DFT results

compound; space group; system; lab value; functional; remark; result
HfAuCuIn; F-43m; (110) surface, 9.2 Å film; -; optB88-vdW; -; theoretical band gap 0.00 eV
Ge2 Pd4 Si2 Zr3; C2/m; neutral zirconium monovacancy (6-fold site), 33-atom supercell, referenced to the pure elements; -; PBEsol; -; formation energy 3.14 eV
ZrO2; C2/m; (001) surface, 13.0 Å film; bulk ZrO2 (monoclinic, P21/c): smallest direct gap = 5.3 eV (electron energy loss spectroscopy); LDA; -; theoretical smallest direct gap 4.042 eV
Al1 Cu3 Pt4(1 0 0) surface; C2/m; 7.9 Å thick film; -; r²SCAN; doubtful; density of states within about 0.2 eV of the Fermi level 0.546 states/eV per atom